First-principles data

PBEsol predicts that Fe2IrCo2NiGa2 (P-4m2) has a lattice parameter a of 3.821 Å, a c-axis length of 6.499 Å, a theoretical density of 10.85 g/cc and a mean distance to the closest neighbouring atom of 2.484 Å.

r²SCAN predicts that La2FeScSe6 (Fm-3m, No. 225) (at a pressure of 2 GPa) has a DOS within ~0.2 eV of EF of 0.542 states/eV per atom, a spin polarization P close to the Fermi level of -88.75 % and a maximum site-projected spin moment of 0.964 μ_B.

HSE06 predicts that NaTe (P63/mmc, No. 194) (at a pressure of 0.5 GPa) (remark: doubtful: the cell's symmetry or starting geometry may have kept it from a lower structure) has a calculated band gap of 0.00 eV.

r²SCAN predicts that A15 Nb3Sb (uniaxially strained by +1% along [001]) has a volume per atom of 18.5 Å^3/atom. Experimentally, unstrained Nb3Sb (Pm-3n) has a volume of 18.19 Å³/atom (diffraction).

r²SCAN predicts that Sc3UCo6Ge2 (P3m1, No. 156) has a DOS within ~0.4 eV of EF of 0.976 states/eV per atom.

r²SCAN predicts that CuAgGa2Se4 (Aem2, No. 39) has a DOS within ~0.4 eV of EF of 0.050 states/eV per atom and a ΔE vs. I-4 order of 39.82 meV per atom.

HSE06+D3 gives GaSF (Amm2, No. 38) a lattice parameter a of 3.578 Å, a lattice constant b of 5.973 Å, a c-axis length of 5.793 Å, a theoretical density of 3.240 g/cc and a mean distance to the closest neighbouring atom of 1.898 Å.

SevenNet-0 (machine-learned potential) predicts that Sr3Zn2Sn2 (Immm) (remark: without LO-TO splitting) has a highest-frequency Γ mode without LO–TO splitting of 150 1/cm.

MS-B86bl predicts that YLu2As3 (I4/mmm, No. 139) (remark: doubtful: it includes the strain energy of another functional's geometry) has a formation enthalpy of -1.52 eV atom⁻¹.

PBEsol gives Hg4ZnSeTe4 (Cm) a calculated band gap of 0.00 eV.

r2SCAN+SOC gives CaPt2Au4 (I4/mmm, No. 139) (under uniaxial strain of +2.4% in the [110] direction, other dimensions fixed) a calculated band gap of 0.00 eV.

PBEsol+DMFT gives V6W (R-3) (on the lattice of Ta6W) a maximum PM-phase persistent d-shell moment of 0.860 μ_B, a largest instantaneous d-shell moment m_inst of 2.180 μ_B and a quasiparticle mass enhancement of 1.860.

PBEsol gives ScGa3C3 (P63/mmc, No. 194) a conduction-band effective mass of 0.50 m0.

r2SCAN+D3(BJ)-ATM gives HfZr3Si8 (Pm, No. 6) a DOS within ~0.4 eV of EF of 0.252 states/eV per atom.

PBEsol predicts that PtCo5 (P-62m, No. 189) has a net magnetization of 1.42 Bohr magnetons per atom.

optB88-vdW gives Hf3Cu (Pm-3m, No. 221) a volume per atom of 19.3 Å^3/atom.

SCAN gives AgCuIn2S4 (I-42m, No. 121) a calculated smallest direct gap of 0.284 eV.

r2SCAN+D3(BJ) gives V2CO (P63/mmc, No. 194) ([0001], [1-100] shear strain component = +2.4%) a DOS within ~0.2 eV of EF of 0.550 states/eV per atom, an elastic strain energy of 1.780 meV per atom and a shear stress τ of 2.621 GPa.

HSE06 predicts that YbLa2O4I (P4/mmm, No. 123) (remark: 4f levels left out) has a calculated band gap of 3.93 eV.

HSE06 predicts that MnGeO2 (Cmc21) has a calculated smallest direct gap of 2.872 eV and a maximum site-projected spin moment of 4.473 μ_B.

revTPSS predicts that NiRu (Pm-3m, No. 221) (fixed NiCu cell) has a DOS within ~0.2 eV of EF of 0.945 states/eV per atom, a ⟨vF⟩ of 4.935 10⁵ m/s and a maximum site-projected spin moment of 0.000 μ_B.

HSE06 gives Pb4Sn4SeTe7 (R3m, No. 160) (at a pressure of 6 GPa) a calculated smallest direct gap of 0.276 eV.

HISS predicts that FeCo6Pd (Pmm2, No. 25) has a DOS within ~0.2 eV of EF of 0.206 states/eV per atom, a spin polarization P close to the Fermi level of 2.16 % and a maximum site-projected spin moment of 3.339 μ_B.

r²SCAN gives SrAu2ZnSn (F222, No. 22) (F222 configuration) a theoretical density of 9.511 g/cc, a mean distance to the closest neighbouring atom of 2.797 Å, a lattice parameter a of 6.255 Å, a lattice constant b of 11.80 Å and a c-axis length of 18.89 Å.

rMS-RPBEl predicts that Sb3GaS4Te2 (Cm, No. 8) (remark: doubtful: it includes the strain energy of another functional's geometry) has a formation enthalpy of -0.07 eV atom⁻¹.

PET-OMat-S (machine-learned potential) gives Mg4Pd6SnPb (C2/m, No. 12) a formation enthalpy of -0.62 eV atom⁻¹.

HSE06 gives CsGaTe2 (Ama2, No. 40) ([100], [001] shear strain component = +1.5%) a calculated band gap of 2.29 eV.

N12 gives ScNiAl2 (Cmcm, No. 63) (uniaxially strained by +3.6% along [100]) a DOS within ~0.2 eV of EF of 0.502 states/eV per atom.

HSE06 predicts that Mg2Hg6S5Se3 (P3m1, No. 156) has a calculated band gap of 0.41 eV.

PBEsol predicts that Nb2Co4Al3 (P-3m1, No. 164) has a softest optical mode frequency at q = 0 (negative if unstable) of 79.28 1/cm.

HSE06 gives 87R-SiC (R3m, No. 160) (+2.4% biaxial strain parallel to (0001), zero out-of-plane strain) a calculated smallest direct gap of 4.052 eV, an elastic strain energy of 22.47 meV per atom and an average in-plane normal stress (+ tensile, − compressive) of 13.85 GPa. In the lab, unstrained SiC (cubic, F-43m) shows a smallest direct gap of 6.0 eV (300 K).

r²SCAN predicts that Sr2Lu2O5 (P4/mmm) has a conduction-band effective mass of 0.39 m0.